First-principles data

When As$_{4}$S in Pmma is calculated with r2SCAN, the shear modulus is 12 GPa and the Young's modulus is 29 GPa.

When Li2NbH6 in P-62m is calculated with r2SCAN, the shear modulus is 37 GPa and the Young's modulus is 91 GPa.

We ran HSE06 with spin-orbit coupling on sulvanite-type Cu$_{3}$TaSe$_{4}$ and found that its computed band gap is 2.4 eV. In experiments on Cu3TaSe4 (P-43m), the band gap is 2.43 eV (powder, optical absorption).

We ran AMSET (on r2SCAN's bands) on CdAlSbS in Pca2$_{1}$ (light: sun, lifetime: 1, gap: HSE06, bands: semilocal) and found that its mobility of electrons in the cell is 487.3 cm²/(V s) and its mobility of holes in the cell is 62.3 cm²/(V s).

When HfNi$_{5}$ in F$\bar{4}$3m is calculated with OFR2, the volume is 12 Å³/atom.

When BaMg$_{6}$Hg$_{4}$ in P$\bar{6}$m2 is calculated with the RPA on formation and cohesion (on r2SCAN's orbitals), the cohesive energy by the RPA is 1.37 eV per atom and the formation energy by the RPA is -0.32 eV per atom.

When FeCo$_{2}$B(011) in Pnma is calculated with r2SCAN, the surface energy is 2.7 J/m2.

We ran r2SCAN+rVV10 on YGa$_{2}$ in P6/mmm and found that its net moment is 0.0 μB/atom.

We ran HSE06 on NiAsO3 in P1 and found that its energy of formation is -1.3 eV/atom.

When SrAl$_{2}$S$_{4}$ in Cccm is calculated with r2SCAN, the shear modulus is 25 GPa and the Young's modulus is 63 GPa.

When CsTlSe$_{2}$ in I4/mcm is calculated with r2SCAN, the net moment is 0.0 μB/atom.

When RbV$_{5}$Se$_{8}$ in C2/m is calculated with r2SCAN+rVV10 (remark: the magnetic order is undecided), the largest atomic moment is 1.83 μB, the magnetisation is 0.08 T, the size of the spin polarisation at Fermi level is 79 % and the lead of parallel spins over the best other order is -6 meV per magnetic atom.

When MgRhGe$_{2}$ in Cmcm is calculated with r2SCAN (remark: the crystal is unstable), the energy to give off solid Mg is 0.53 eV per Mg atom.

When SrGa4O7 in C2/c is calculated with r2SCAN, the volume is 14 Å³/atom. Experimentally, it has a volume of 14.11 Å³/atom (diffraction).

When half-Heusler LiMgP(211) in F$\bar{4}$3m is calculated with r2SCAN (remark: perhaps lowered by a distortion), the surface energy is 0.2 J/m2.

We ran r2SCAN on SrAgF$_{4}$ in I4/mcm and found that its volume is 15 Å³/atom.

We ran r2SCAN on DyCr$_{2}$Si$_{2}$C in P4/mmm and found that its shear modulus is 107 GPa and its Young's modulus is 262 GPa.

When tetragonal CuCr$_{2}$O$_{4}$(110) in I4$_{1}$/amd is calculated with r2SCAN, the surface energy is 1.5 J/m2.

We ran diffusion Monte Carlo on cohesion (with LDA's fixed nodes) on SrCaMgSi$_{2}$O$_{7}$ in P2$_{1}$ and found that its cohesive energy by diffusion Monte Carlo is 6.106 eV per atom.

We ran HSE06 on Sc2O2S in P63/mmc and found that its computed band gap is 3.2 eV.

When Sr3CoNbO7 in Aea2 is calculated with PBEsol+DMFT at 600 K, paramagnetic, the largest instantaneous local moment along one axis by DMFT is 3.60 μB, the paramagnet's largest lasting local moment along one axis by DMFT is 3.53 μB and the paramagnet's gap by DMFT is 0.0 eV.

When In$_{3}$VO$_{6}$ in R$\bar{3}$ is calculated with HSE06, the volume is 12 Å³/atom.

We ran the RPA on the bulk modulus (on r2SCAN's orbitals) on TlPaO$_{3}$ in Pm$\bar{3}$m and found that its bulk modulus by the RPA is 156 GPa.

When Nb$_{5}$H$_{4}$ in I4/m is calculated with r2SCAN (remark: the crystal is unstable), the energy to give off H2 is -0.53 eV per molecule.

We ran r2SCAN on MgGeAs$_{2}$ in I$\bar{4}$2d and found that its volume is 25 Å³/atom.

We ran r2SCAN on Mn$_{3}$Co$_{4}$Al(105) in I4/mmm and found that its surface energy is 2.5 J/m2.

We ran the RPA on the bulk modulus (on r2SCAN's orbitals) on Cu2ZnSiTe4 in I-4 and found that its bulk modulus by the RPA is 56.7 GPa.

When Na$_{3}$BiO$_{4}$ in P2/c (gap: HSE06, wavelength: 589, thickness: 500) is calculated with r2SCAN, the computed Kane energy of the transition across the least direct gap is 0.34 eV.

When CaMn$_{3}$V$_{4}$O$_{12}$ in C2/m is calculated with r2SCAN+U, the bulk modulus is 211 GPa.

We ran r2SCAN on Lu$_{2}$Co$_{2}$Cl in P6$_{3}$/mmc and found that its volume is 20 Å³/atom.

When BiAl(BO₃)₂ in No. 5 is calculated with the RPA on a reaction (on r2SCAN's orbitals, with some energies from r2SCAN) (remark: from its rivals), the mean voltage with Li down to 1.5 V by the RPA is 2.67 V.

When Ti4SnSb in P-6m2 (double counting: fixed, bands: r2scan, kelvin: 600) is calculated with r2SCAN+DMFT at 600 K with a fixed double counting, paramagnetic, the paramagnet's gap by DMFT is 0.0 eV, the mass enhancement by DMFT is 1.32, the lasting local moment by DMFT is 0.28 μB and the instantaneous local moment by DMFT is 1.661 μB.